DFT results

rocksalt lithium hydride (001) surface, 4.0 Å film / rSCAN / calculated band gap: 2.60 eV
chalcopyrite zinc tin phosphide (110) surface (space group I-42d), 8.0 Å film / PBE0@PBE / calculated band gap: 1.99 eV [experiment: bulk ZnSnP2 (chalcopyrite, I-42d): band gap = 1.66 eV (at Γ)]
boron phosphide, film, in (110) orientation,, about 10 Å thick, with As for the outermost P / PBE / calculated band gap: 0.52 eV
Ge2MoSi2Ta, film, in (100) orientation,, about 8 Å thick (on the ordered crystal's own axes), with Ti for the outermost Ge / PBEsol / calculated band gap: 0.00 eV
orthorhombic MgO3Zn2 (space group Imm2) / HSE06@PBE / calculated band gap: 3.26 eV [experiment: MgO3Zn2 (alloy, P63mc): band gap = 3.99 eV (film, optical transmission)]
orthorhombic tin monoxide (space group Pmn2_1) / PBE+D3(BJ) / calculated band gap: 1.28 eV [experiment: SnO (P4/nmm): band gap = 0.7 eV (indirect, optical absorption)]
rhombohedral Bi2SSeTe (space group R3m), 2D form, 3 layers / PBEsol+D3(BJ) / calculated band gap: 0.45 eV
Si2TiZr, film, in (100) orientation,, about 8 Å thick (on the ordered crystal's own axes), with Hf for the outermost Ti / MS2 / calculated band gap: 0.00 eV